Calculated properties

With rev-vdW-DF2, we obtain for Ta substituting for Ti in Ti2Rh5Si (Pbam) (12.5% Ta) a N(E) within ~0.4 eV of EF of 0.387 states/eV per atom.

Calculations on Fe2NiB (Pnma) with r²SCAN-L yield a N(E) within ~0.4 eV of EF of 0.703 states/eV per atom, a spin polarisation near the Fermi level of -34.72 % and a maximum atom-resolved spin moment of 2.134 Bohr magnetons.

With r2SCAN, we obtain for the neutral point defect Sb_As (site 2 of 3) in Al6As5Sb (Pmm2) (72-atom cell, from the pure elements) an E_f of 0.95 eV.

With SOGGA, we obtain for Sc5CoZn4 (P4/mmm) a N(E) within ~0.4 eV of EF of 0.782 states/eV per atom, a spin polarisation near the Fermi level of 0.76 % and a maximum atom-resolved spin moment of 0.761 Bohr magnetons.

With HISS, we obtain for the (0001) surface of Rh2NiAl4 (R-3m) (13.3 Å film) a calculated Eg of 0.00 eV.

With r2SCAN, we obtain for the neutral point defect Ga_B in Ga3BNP3 (Amm2) (48-atom cell, from the pure elements) an E_f of -0.04 eV.

Calculations on the (110) surface of V2MoMn (F-43m) (8.3 Å film) with r2SCAN yield a γ_surf of 3.07 J/m2.

With PBEsol, we obtain for the point defect Pt_Co (11-fold site) in CuCo2Sn2 (P2/c) (1 in 12) (remark: doubtful: it relaxed to a cell whose proportions differ from the given one's by over 8%) a substitution energy E_sub of -0.35 eV.

With PBEsol, we obtain for Mn2Hg5 (P4/mbm) an average volume per atom of 19.6 Å3/atom. Experiment gives Mn2Hg5 (P4/mbm) a volume of 20.39 Å³/atom (diffraction).

Calculations on the neutral point defect V_Ge (next to 2 Ge and 2 Si) in ordered Si0.5Ge0.5 (P-4m2) (64-atom cell) with HSE06 (remark: doubtful) yield a net spin magnetisation per cell of 2 Bohr magnetons.

With HSE06, we obtain for Ga substituting for Sn in Sn2Nb2O7 (C2/m) (25% Ga) a calculated widest gap in the density of states around EF of 1.386 eV, a calculated energy gap between occupied and unoccupied states of 1.386 eV and a net spin magnetisation per cell of 1 Bohr magnetons. Experiment gives undoped Sn2Nb2O7 (pyrochlore, cubic, Fd-3m) a band gap of 2.22 eV (powder, UV-vis diffuse reflectance).

With rMS-RPBEl, we obtain for Zr substituting for Ca in CaMgLa2 (P4/mmm) (1 in 8) a N(E) within ~0.4 eV of EF of 1.226 states/eV per atom.

Calculations on InAlS2 (P-1) with HSE06 yield a calculated Eg of 1.42 eV.

Calculations on the point defect P_Sb in famatinite (Cu3SbS4) (1 in 4) with rev-vdW-DF2 yield a N(E) within ~0.4 eV of EF of 0.243 states/eV per atom.

With PBEsol, we obtain for Mg2Zn6S2Te5I (Cm) (far pair) (remark: doubtful) a defect–defect interaction energy (negative if attractive) of -0.568 eV.

With r²SCAN+rVV10, we obtain for the point defect N_Se in 2H-tantalum(IV) selenide (P63/mmc) (1 in 16) (remark: doubtful: the cells may differ in a second way, such as a distortion that only some of them made, so their differences needn't come from the stated change) a N(E) within ~0.4 eV of EF of 0.579 states/eV per atom.

With r²SCAN+D3(BJ)-ATM, we obtain for Rh2Sb (Pnma) a formation energy of -0.40 eV/atom.

With r2SCAN, we obtain for the neutral point defect Ge_i in SrMgIrGe2 (I-4m2) (25-atom cell, from the pure elements) (remark: doubtful: the cell, or its vacuum, may be too small for this result) an E_f of 1.58 eV.

Calculations on the point defect Y_Ta in tantalum(V) oxide (Pmmn) (12.5% Y) with PBEsol (remark: doubtful: the moment doesn't fit the electron count, so bands are partly filled on this k-mesh) yield a net spin magnetisation per cell of 0.875 Bohr magnetons and a maximum atom-resolved spin moment of 0.455 Bohr magnetons.

Calculations on InAlGaP3 (Cm) with HSE06 (remark: doubtful: it includes the strain energy of another functional's geometry) yield a mixing enthalpy with respect to C2/m InGa2P3 and C2/m InAl2P3 of -2.061 meV/atom.

Calculations on the Y4CuIn (001) surface (P21/m) (8.4 Å film) with PBEsol yield a workfunction of 3.75 eV.

With PET-OMat-S (machine-learned potential), we obtain for the neutral point defect V_Rb in Rb2ThCl2I4 (C2/m) (36-atom cell, from the pure elements) an E_f of 2.99 eV.

With r2SCAN, we obtain for the neutral point defect Ag_i in Au5AgSi (P4/mmm) (28-atom cell, from the pure elements) (remark: doubtful) an E_f of 0.90 eV.

With PBEsol, we obtain for the (110) surface of Cu5Al4 (I4/mmm) (22.2 Å film) a calculated Eg of 0.00 eV.